At the hybrid DFT (HSE06) level, MgV₃O₆ (P1) shows an optical dielectric constant of 4.91, a refractive index n of 2.22, a double refraction of 0.243, a reflectivity below the band gap of 0.143 and an electronic polarizability of 15.2 Å³ per formula unit.

At the hybrid DFT (HSE06) level, chalcopyrite Ga₂AsP shows an optical dielectric constant of 9.79, a refractive index n of 3.13, a double refraction of 0.000, a reflectivity below the band gap of 0.266 and an electronic polarizability of 15.3 Å³ per formula unit.

At the DFT (r2SCAN) level, LaTaO4 (C2/c) shows an optical dielectric constant of 4.31, an ionic permittivity of 17.9, a refractive index n of 2.08, a double refraction of 0.102, a reflectivity below the band gap of 0.122 and an electronic polarizability of 10.4 Å³ per formula unit. In the lab, LaTaO4 (monoclinic P21/c) shows an electronic permittivity of 4.63 (ceramic, 300 K, infrared reflectivity fit).

At the r²SCAN and r²SCAN+rVV10 level, C2H3KN8O2 (P-1) shows an optical dielectric constant of 2.87, an ionic permittivity of 1.91, a refractive index n of 1.70, a double refraction of 0.494, a reflectivity below the band gap of 0.067 and an electronic polarizability of 15.6 Å³ per formula unit.

According to r²SCAN+U and HSE06, gillespite-type SrCrSi₄O₁₀ has an optical dielectric constant of 2.57, an ionic permittivity of 3.15, a refractive index n of 1.60, a double refraction of 0.013, a reflectivity below the band gap of 0.054 and an electronic polarizability of 17.8 Å³ per formula unit.

At the DFT (r2SCAN) level, Na₂BeGeO₄ (P2₁/c) shows an optical dielectric constant of 2.70, an ionic permittivity of 4.29, a refractive index n of 1.64, a double refraction of 0.014, a reflectivity below the band gap of 0.059 and an electronic polarizability of 7.85 Å³ per formula unit.

According to r²SCAN+U and HSE06, CsFeMo2O8 (P-3m1) (remark: has imaginary modes) has an optical dielectric constant of 3.15, a refractive index n of 1.78, a double refraction of 0.105, a reflectivity below the band gap of 0.078, an electronic polarizability of 22.7 Å³ per formula unit and a highest polar LO phonon frequency of 971 cm⁻¹.

According to r²SCAN and r²SCAN+rVV10, SnCO3 (Pnma) (remark: has imaginary modes) has an optical dielectric constant of 3.74, a refractive index n of 1.93, a double refraction of 0.328, a reflectivity below the band gap of 0.101, an electronic polarizability of 7.79 Å³ per formula unit and a highest polar LO phonon frequency of 1608 cm⁻¹.

According to hybrid DFT (HSE06), SrPbGeO₄ (P2₁2₁2₁) has an optical dielectric constant of 3.79, a refractive index n of 1.95, a double refraction of 0.034, a reflectivity below the band gap of 0.103 and an electronic polarizability of 12.6 Å³ per formula unit.

According to hybrid DFT (HSE06), K₃AuSe₂ (R3̄c) has an optical dielectric constant of 3.49, a refractive index n of 1.87, a double refraction of 0.361, a reflectivity below the band gap of 0.092 and an electronic polarizability of 22.1 Å³ per formula unit.

According to r²SCAN and r²SCAN+rVV10, thallium lead iodide (Cmcm) has an optical dielectric constant of 6.15, an ionic permittivity of 14.4, a refractive index n of 2.48, a double refraction of 0.135, a reflectivity below the band gap of 0.181 and an electronic polarizability of 30.6 Å³ per formula unit.

At the DFT (r2SCAN) level, half-Heusler NbCoSn shows an optical dielectric constant of 22.0, an ionic permittivity of 12.2, a refractive index n of 4.69, a double refraction of 0.000, a reflectivity below the band gap of 0.420 and an electronic polarizability of 10.9 Å³ per formula unit.

According to DFT (r2SCAN), TiFeRhAl (F4̄3m) has an optical dielectric constant of 35.8, an ionic permittivity of 18.2, a refractive index n of 5.99, a double refraction of 0.000, a reflectivity below the band gap of 0.509 and an electronic polarizability of 11.4 Å³ per formula unit.

According to hybrid DFT (HSE06), strontium hydroxide iodide (Pnma) has an optical dielectric constant of 3.32, a refractive index n of 1.82, a double refraction of 0.060, a reflectivity below the band gap of 0.085 and an electronic polarizability of 9.31 Å³ per formula unit.

According to hybrid DFT (HSE06), GaS₂ (P1̄) has an optical dielectric constant of 5.09, a refractive index n of 2.26, a double refraction of 0.357, a reflectivity below the band gap of 0.149 and an electronic polarizability of 9.17 Å³ per formula unit.

At the DFT (r2SCAN) level, BeS (R3m) shows an optical dielectric constant of 4.94, an ionic permittivity of 2.11, a refractive index n of 2.22, a double refraction of 0.003, a reflectivity below the band gap of 0.144 and an electronic polarizability of 3.91 Å³ per formula unit.

According to hybrid DFT (HSE06), MgZnSe₂ (R3m) has an optical dielectric constant of 5.11, a refractive index n of 2.26, a double refraction of 0.033, a reflectivity below the band gap of 0.149 and an electronic polarizability of 13.4 Å³ per formula unit.

According to hybrid DFT (HSE06), K2PtCl6-type rubidium hexachlorozirconate has an optical dielectric constant of 2.87, a refractive index n of 1.69, a double refraction of 0.000, a reflectivity below the band gap of 0.066 and an electronic polarizability of 23.3 Å³ per formula unit.

At the DFT (r2SCAN) level, CaTi(PO₄)₂ (C2/m) shows an optical dielectric constant of 3.44, a refractive index n of 1.85, a double refraction of 0.104, a reflectivity below the band gap of 0.090, an electronic polarizability of 15.7 Å³ per formula unit and a highest polar LO phonon frequency of 1219 cm⁻¹.

At the r²SCAN and r²SCAN+rVV10 level, Cu₂BeSiTe₄ (I4̄2m) shows an optical dielectric constant of 10.7, an ionic permittivity of 1.23, a refractive index n of 3.27, a double refraction of 0.115, a reflectivity below the band gap of 0.283 and an electronic polarizability of 36.1 Å³ per formula unit.

According to r²SCAN+U and HSE06, Ba₃VO₅ (P4/ncc) (remark: has imaginary modes) has an optical dielectric constant of 3.78, a refractive index n of 1.94, a double refraction of 0.027, a reflectivity below the band gap of 0.103, an electronic polarizability of 18.2 Å³ per formula unit and a highest polar LO phonon frequency of 816 cm⁻¹.

At the DFT (r2SCAN) level, Sr₂Ag₂TeSF₂ (P4mm) shows an optical dielectric constant of 5.21, an ionic permittivity of 10.6, a refractive index n of 2.28, a double refraction of 0.272, a reflectivity below the band gap of 0.153 and an electronic polarizability of 23.2 Å³ per formula unit.

At the DFT (r2SCAN) level, Sr2CdWO6 (P21/c) shows an optical dielectric constant of 4.34, an ionic permittivity of 17.7, a refractive index n of 2.08, a double refraction of 0.015, a reflectivity below the band gap of 0.123 and an electronic polarizability of 17.2 Å³ per formula unit.

According to hybrid DFT (HSE06), langasite-type lanthanum gallogermanate has an optical dielectric constant of 3.61, a refractive index n of 1.90, a double refraction of 0.006, a reflectivity below the band gap of 0.096 and an electronic polarizability of 33.0 Å³ per formula unit.

At the r²SCAN+U and HSE06 level, NiSn(PO4)2 (P21/m) shows an optical dielectric constant of 2.99, an ionic permittivity of 3.81, a refractive index n of 1.73, a double refraction of 0.033, a reflectivity below the band gap of 0.071 and an electronic polarizability of 13.2 Å³ per formula unit.

According to DFT (r2SCAN), SrHfGeO₅ (C2/c) has an optical dielectric constant of 3.51, an ionic permittivity of 12.5, a refractive index n of 1.87, a double refraction of 0.067, a reflectivity below the band gap of 0.092 and an electronic polarizability of 12.2 Å³ per formula unit.

At the r²SCAN and r²SCAN+rVV10 level, Rb₂MoSe₄ (Pnma) shows an optical dielectric constant of 5.25, an ionic permittivity of 2.79, a refractive index n of 2.29, a double refraction of 0.150, a reflectivity below the band gap of 0.154 and an electronic polarizability of 32.0 Å³ per formula unit.

At the hybrid DFT (HSE06) level, In₆TeO₁₂ (R3̄) shows an optical dielectric constant of 4.07, a refractive index n of 2.02, a double refraction of 0.022, a reflectivity below the band gap of 0.114 and an electronic polarizability of 28.2 Å³ per formula unit.

At the DFT (r2SCAN) level, Na₃Y(CO₃)₃ (Ama2) shows an optical dielectric constant of 2.50, an ionic permittivity of 4.52, a refractive index n of 1.58, a double refraction of 0.048, a reflectivity below the band gap of 0.051 and an electronic polarizability of 15.0 Å³ per formula unit.

According to hybrid DFT (HSE06), Li8CeO6 (R-3) has an optical dielectric constant of 3.23, a refractive index n of 1.80, a double refraction of 0.035, a reflectivity below the band gap of 0.081 and an electronic polarizability of 14.7 Å³ per formula unit.

According to hybrid DFT (HSE06), SrV4O9 (P4/n) has an optical dielectric constant of 3.52, a refractive index n of 1.88, a double refraction of 0.006, a reflectivity below the band gap of 0.093 and an electronic polarizability of 20.2 Å³ per formula unit.

According to hybrid DFT (HSE06), Ba7Ti2Nb4O21 (R-3m) has an optical dielectric constant of 4.46, a refractive index n of 2.11, a double refraction of 0.129, a reflectivity below the band gap of 0.128 and an electronic polarizability of 61.0 Å³ per formula unit.